Calculated properties

When trigonal Ag7Cd4Cu [P-3m1, #164] is calculated with PBE, the density is 9.087 g/cm3, the mean nearest-neighbour distance is 2.785 angstrom, the lattice constant a is 5.617 angstrom, the unit cell dimension c is 8.481 angstrom, the average bond length from Cu to its 6 closest atoms is 2.614 angstrom and the average bond length from Ag to its 6 closest atoms is 2.769 angstrom.
We ran PBEsol on a neutral Li vacancy (3-fold site) in rhombohedral Li8O6Pb [R-3, #148] (cell size N_atoms = 30) and found that its cell spin magnetic moment is 0.998 μB and its largest on-site spin moment is 0.122 μB.
We ran PBE+D3(BJ) on S replacing Br (next to 2 Hg) in tetragonal ordered Cd0.5Hg0.5Br2 [P-4m2, #115] (+0.75% (001) epitaxial strain, dopant fraction 1/16) and found that its lattice constant a is 4.205 angstrom, its unit cell dimension c is 11.04 angstrom, its avg. dopant–NN distance (2 neighbors) is 2.446 angstrom and its volume change per atom is -1.973 %.
We ran HSE06@PBE on a (100) slab of monoclinic HfLi2O3 [C2/m, #12] (slab thickness = 18.7 Å) and found that its IP is 7.2 eV.
When a (001) film of AsIn (roughly 14 Å in thickness, outermost As sites occupied by Bi) is calculated with PBE (remark: doubtful), the average DOS within approximately ±0.2 eV of the Fermi level is 0.472 states/eV per atom.
We ran PBE on a (100) slab of MnP-type GeNi (slab thickness = 8.0 Å) and found that its electron work function is 4.4 eV.
When monoclinic BiSbTe3 [P2/m, #10] is calculated with PBE+D3 (remark: doubtful: the gap is so narrow that the bands may be inverted), the reciprocal of the direction-averaged inverse hole effective mass is 0.077 mₑ. When BiSbTe3 (R-3m) is measured, the hole mass is 0.14 m_e (single crystal, cyclotron mass, p-type metallic sample, Shubnikov-de Haas oscillations).
We ran PBEsol on a neutral Te vacancy in trigonal ordered Cd0.5Hg0.5S0.5Te0.5 [P3m1, #156] (cell size N_atoms = 36) and found that its avg. 1NN radial relaxation around the defect (+ outward, − inward) is -0.504 angstrom and its largest atomic shift in the host crystal is 2.855 angstrom.
When a (11-20) slab of trigonal ordered InAs0.5Sb0.5 [P3m1, #156] (slab thickness = 9.0 Å) is calculated with HSE06, the calculated smallest direct gap is 1.434 eV. As measured, InAs0.5Sb0.5 (alloy, zinc blende, F-43m) has a band gap of 0.11 eV (film, 5 K, magneto-infrared transmission).
When a (001) slab of alpha-cristobalite O2Si [P41212, #92] (slab thickness = 5.2 Å) is calculated with HSE06, the electron affinity is 3.9 eV. Experimentally, O2Si (amorphous) has an electron affinity of 0.9 eV (300 K, approximate).
We ran PBE+D3(BJ) on a sheet of trigonal SSeW [P-3m1, #164] (1L nanosheet) and found that its mean nearest-neighbour distance is 2.455 angstrom, its thickness d from the bottommost to the topmost atom is 3.264 angstrom and its lattice constant a is 3.220 angstrom.
When a sheet of rhombohedral NTe2TiZr [R3m, #160] (N = 3 layers) is calculated with r2SCAN, the average DOS within approximately ±0.2 eV of the Fermi level is 0.388 states/eV per atom.
We ran PBEsol on a neutral Ge vacancy (site 2 of 2) in hexagonal ordered Si0.5Ge0.5 [P63mc, #186] (germanium-rich, 32 atoms/cell) (remark: doubtful) and found that its formation energy is 2.3 eV.
When a (11-20) slab of hexagonal AsCeNi [P63/mmc, #194] (slab thickness = 4.0 Å) is calculated with SevenNet-0 (machine-learned potential), the E_surf is 1.1 J m⁻².
When cubic Ag4LiZn3 [Im-3m, #229] is calculated with PBEsol, the formation energy is -0.1 eV/atom.
We ran PBE on monoclinic Al5GaN6 [Cm, #8] and found that its calculated largest energy gap near the Fermi level is 3.596 eV and its calculated E_gap (HOMO-LUMO) is 3.596 eV.